| crystal | symmetry | system | functional | remark | highest-frequency Γ mode without LO–TO splitting [cm⁻¹] | expt. |
|---|---|---|---|---|---|---|
| In1 O1 Sr3 | No. 221 | biaxially strained by -1% in the (001) plane | GGA-PBEsol | without LO-TO splitting | 235 | - |
| SrTe | P63/mmc | at 1.5 GPa | DFT-LDA | without LO-TO splitting | 175 | - |
| Ir2 V1 Zn1 | No. 123 | pressure: 4 GPa | r²SCAN | without LO-TO splitting | 307 | - |
| Ti5Ga | Cmmm | - | MACE-MPA-0 (machine-learned potential) | without LO-TO splitting | 198 | - |
| Br2 Li4 N1 Na1 | No. 166 | - | GGA-PBEsol | without LO-TO splitting | 669 | - |
| Rh2CdHg3 | Cmmm | +3% uniaxial strain along [010], other dimensions held | r²SCAN | without LO-TO splitting | 152 | - |
| Ga3 In1 P1 Sb3 | No. 156 | - | r²SCAN | without LO-TO splitting | 318 | - |
| Cd1 Hg3 Te5 Zn1 | No. 160 | - | Stillinger-Weber (force field) | without LO-TO splitting | 261 | - |
| V4Mo | R-3m | at 12 GPa | PET-OMAD-S (machine-learned potential) | without LO-TO splitting | 285 | - |
| Ga2 N1 P1 | No. 156 | - | PET-OMat-S+D3(BJ) (machine-learned potential) | without LO-TO splitting | 614 | - |
| Pb2GeTe2F2 | P-4m2 | - | PBEsol+SOC | without LO-TO splitting | 212 | - |
| Au1 F6 Lu1 | No. 148 | at the lattice parameters of YAuF6 | r²SCAN | doubtful: it relaxed to a cell whose proportions differ from the given one's by over 8%; without LO-TO splitting | 537 | - |
| B19 MoRh | - | uniaxially strained by -1.2% along [010] | PET-OMAD-S (machine-learned potential) | without LO-TO splitting | 214 | - |
| Cu2 Sr1 Te2 | No. 139 | uniaxially strained by +1.2% along [100] | HSE12s+SOC | without LO-TO splitting | 136 | - |
| In1 O1 Y3 | No. 221 | - | MACE-MPA-0 (machine-learned potential) | without LO-TO splitting | 316 | - |
| IrAg7 | Fm-3m | -1.5% biaxial strain in the (001) plane | GGA-PBEsol | without LO-TO splitting | 200 | - |
| Au2 Ba1 Ga1 Ge1 | No. 119 | biaxially strained by -2.25% in the (110) plane | GGA-PBEsol | without LO-TO splitting | 180 | - |
| BiSbOS2 | P4/nmm | +3% biaxial strain in the (001) plane, other dimensions held | r²SCAN+D3(BJ) | without LO-TO splitting | 474 | - |
| TaAl3 | Pm-3m | - | PET-OMAD-S (machine-learned potential) | without LO-TO splitting | 320 | - |
| Au2 Ga1 Mn1 | No. 225 | uniaxially strained by -1.2% along [110] | MACE-MPA-0 (machine-learned potential) | without LO-TO splitting | 154 | - |
| O6 Pb1 Sr1 Te1 | No. 149 | - | GGA-PBEsol | without LO-TO splitting | 650 | - |
| As1 Ge1 Na1 | No. 160 | - | GGA-PBEsol | without LO-TO splitting | 270 | - |
| Cs1 Se1 Te1 Y1 | No. 160 | at the lattice parameters of CsAcSeTe | r²SCAN | without LO-TO splitting | 156 | - |
| InSb3N2As2 | P3m1 | - | DFT-LDA | doubtful: it relaxed to a cell whose proportions differ from the given one's by over 8%; without LO-TO splitting | 524 | - |
| Al2 Ga1 Zn2 | No. 139 | - | GGA-PBEsol | without LO-TO splitting | 325 | - |
| Bi1 Cd1 P1 Si1 | No. 24 | uniaxially strained by -1.2% along [010] | PET-OMat-S (machine-learned potential) | without LO-TO splitting | 393 | - |
| Ag5 Ni1 | No. 65 | biaxially strained by -0.75% in the (001) plane | r²SCAN | without LO-TO splitting | 182 | - |
| molybdenum trichloride | No. 167 | - | r²SCAN | without LO-TO splitting | 341 | - |
| SrO4Cl2 | Ccce | - | vdW-DF-cx | doubtful: it relaxed to a cell whose proportions differ from the given one's by over 8%; without LO-TO splitting | 776 | - |
| Na2HgSe2 | I4/mmm | -0.8% biaxial strain in the (001) plane | GGA-PBEsol | without LO-TO splitting | 257 | - |
| Al1 Au2 Ga1 Se4 | No. 121 | - | r²SCAN | without LO-TO splitting | 348 | - |
| 3R-tungsten disulfide | No. 160 | uniaxially strained by -1.6% along [1-100] | r²SCAN+D3(BJ) | without LO-TO splitting | 442 | WS2 (P63/mmc): highest zone-centre phonon 438 cm⁻¹ (at 300 K, by infrared reflectance, on a pressed pellet) |